DFT results

formula & space group & system & method & remark & result & observed \\
\hline
NdCoNi$_{2}$B$_{4}$ & Pm, no. 6 & - & GGA-PBE & - & enthalpy of formation -0.23 eV/atom & - \\
SnPtSe$_{4}$ & C2/m, no. 12 & - & PBE+D3(BJ) & - & enthalpy of formation -0.37 eV/atom & - \\
Pb3ZrTi2O9 & P4mm & +2.25% biaxial strain in the (001) plane & GGA-PBE & - & lattice parameter a 4.010 angstrom; c lattice constant 13.04 angstrom; density 7.542 g/cm3; mean nearest-neighbour (NN) spacing 2.055 angstrom; shortest bond length from Zr to its first coordination sphere 1.952 angstrom; largest Zr–ligand distance in the first coordination shell 2.078 angstrom & - \\
Ga$_{6}$As$_{3}$PSb$_{2}$ & P1, no. 1 & - & GGA-PBEsol & doubtful: the gap is so narrow that the bands may be inverted & hole conductivity effective mass (directional harmonic mean) 0.047 m0 & - \\
WCo$_{3}$PtNi$_{3}$ & P$\bar{4}$m2, no. 115 & -1% uniaxial strain parallel to [110] & r²SCAN & - & theoretical electronic band gap 0.00 eV & - \\
Ag$_{3}$Au$_{5}$ & I4/mmm, no. 139 & +1% biaxial strain parallel to (110) & SevenNet-l3i5 (machine-learned potential) & - & average volume per atom 18.1 Å³ per atom & - \\
LiAlS$_{2}$ (lithium aluminum disulfide) & R3m, no. 160 & keeping the LiGaS$_{2}$ lattice & optB88-vdW & doubtful & hole conductivity effective mass (directional harmonic mean) 0.928 m0 & - \\
TiSiC$_{2}$ & P3m1, no. 156 & ε = +4.5% along [1$\bar{1}$00], all other strain components zero & PET-OMAD-S (machine-learned potential) & - & total energy per atom referenced to zero strain 22.23 meV atom⁻¹; uniaxial stress (tension positive) 13.23 GPa & - \\
Ti$_{5}$S$_{8}$ & C2/m, no. 12 & - & TPSS & - & electronic DOS in a window of about ±0.4 eV centered on the Fermi energy 0.562 states/eV per atom & - \\
LaNi$_{3}$ & R$\bar{3}$m, no. 166 & +0.5% biaxial strain parallel to (0001) & CHGNet 0.3.0 (machine-learned potential) & - & total energy per atom referenced to zero strain 0.352 meV atom⁻¹; average in-plane normal stress (+ tensile, − compressive) 0.703 GPa & - \\
Ga6AsN5 & P31m & -0.8% biaxial strain in the (0001) plane & GFN1-xTB (tight binding) & - & total energy per atom referenced to zero strain 1.101 meV atom⁻¹; average in-plane normal stress (+ tensile, − compressive) -1.565 GPa & - \\
Nb$_{2}$AsP & Imm2, no. 44 & -2.25% biaxial strain parallel to (001) & GGA-PBEsol & - & average volume per atom 16.3 Å³ per atom & - \\
Zn$_{3}$STe$_{2}$ & P3m1, no. 156 & - & Stillinger-Weber (force field) & - & softest optical mode frequency at q = 0 (negative if unstable) 55.40 cm⁻¹ & - \\
In2AsSb & P-4m2 & - & PET-OMat-S (machine-learned potential) & - & K$_{0}$ 43 GPa & - \\
TiSn$_{2}$Si$_{3}$O$_{12}$ & P2, no. 3 & - & r²SCAN & doubtful & hole conductivity effective mass (directional harmonic mean) 5.922 m0 & - \\
K2NiF4-type Ba$_{2}$ZrO$_{4}$ & - & ε = +3% along [110], all other strain components zero & rigid-ion Morse (force field) & - & total energy per atom referenced to zero strain 9.655 meV atom⁻¹; uniaxial stress (tension positive) 5.840 GPa & - \\
TaW$_{2}$MoS$_{8}$ & P3m1, no. 156 & - & PBE+D3(BJ) & doubtful & electronic DOS in a window of about ±0.4 eV centered on the Fermi energy 0.173 states/eV per atom & - \\
SrCaCu$_{2}$Sb$_{2}$ & P$\bar{3}$m1, no. 164 & +2% uniaxial strain parallel to [0001] & GGA-PBE & - & average lateral strain -0.317 % & - \\
rhombohedral antimony triselenide & - & - & r²SCAN+D4 & - & enthalpy of formation -0.27 eV/atom & Sb2Se3 (Pnma): formation enthalpy = -0.2647 eV/atom (298 K) \\
orthorhombic strontium hydride & - & -1.2% biaxial strain parallel to (001) & GGA-PBE & without LO-TO splitting & highest-frequency Γ mode without LO–TO splitting 1049 cm⁻¹ & - \\
In$_{5}$NP$_{2}$As$_{2}$ & R3m, no. 160 & - & PET-OMAD-S (machine-learned potential) & - & enthalpy of formation -0.04 eV/atom & - \\
B2 WMo & - & - & PW91 & doubtful & average v$_{F}$ 5.802 10⁵ m/s & - \\
EuBi$_{3}$ & P4/mmm, no. 123 & - & GGA-PBEsol & - & density 10.85 g/cm3; mean distance between the bismuth site and the 12 closest atoms 3.481 angstrom & - \\
NiCu$_{7}$ & C2/m, no. 12 & -1.2% biaxial strain parallel to (001) & PET-OMat-S (machine-learned potential) & - & total energy per atom referenced to zero strain 3.213 meV atom⁻¹; average in-plane normal stress (+ tensile, − compressive) -3.765 GPa & - \\
BaCdMoWO$_{8}$ & I$\bar{4}$, no. 82 & - & BLYP & - & enthalpy of formation -2.34 eV/atom & - \\
HfIr3Rh3As4 & Amm2 & +2% biaxial strain in the (100) plane, other dimensions held & rev-vdW-DF2 & - & electronic DOS in a window of about ±0.4 eV centered on the Fermi energy 0.535 states/eV per atom; total energy per atom referenced to zero strain 14.40 meV atom⁻¹; average in-plane normal stress (+ tensile, − compressive) 6.800 GPa & - \\
CoNi3Si8 & Pmmm & +1.2% uniaxial strain along [001] & GFN1-xTB (tight binding) & - & average volume per atom 14.6 Å³ per atom & - \\
B$_{6}$N$_{5}$As & R32, no. 155 & - & optB86b-vdW & - & hole conductivity effective mass (directional harmonic mean) 0.442 m0 & - \\
MgS (magnesium sulfide) & P6$_{3}$mc, no. 186 & under 6 GPa pressure & GGA-PBEsol & - & softest optical mode frequency at q = 0 (negative if unstable) 25.79 cm⁻¹; relative permittivity ε$_{r}$ (electronic contribution, averaged over directions) 4.152; polarization-averaged long-wavelength refractive index 2.038; double refraction (n$_{e}$ − n$_{o}$) 0.008 & MgS (Fm-3m) at ambient pressure: refractive index = 2.271 (at 589 nm, 298 K); MgS (rock salt, Fm-3m) at ambient pressure: electronic permittivity = 5.1 \\
CuMnSb & I$\bar{4}$m2, no. 119 & +0.75% biaxial strain parallel to (110) & GGA-PBEsol & - & electronic DOS in a window of about ±0.4 eV centered on the Fermi energy 0.402 states/eV per atom; largest local magnetic moment (spin contribution) 3.742 Bohr magnetons; total energy per atom referenced to zero strain 0.386 meV atom⁻¹; average in-plane normal stress (+ tensile, − compressive) 0.674 GPa & unstrained CuMnSb (cubic half-Heusler, F-43m): ordered moment = 3.95 μB (for Mn) \\
AgCuSe & P4/nmm & - & PET-OMAD-S (machine-learned potential) & - & enthalpy of formation -0.04 eV/atom & - \\
MgBe$_{2}$As$_{2}$ & P$\bar{3}$m1, no. 164 & - & r²SCAN & - & softest optical mode frequency at q = 0 (negative if unstable) 104.2 cm⁻¹; relative permittivity ε$_{r}$ (electronic contribution, averaged over directions) 9.392; polarization-averaged long-wavelength refractive index 3.065 & - \\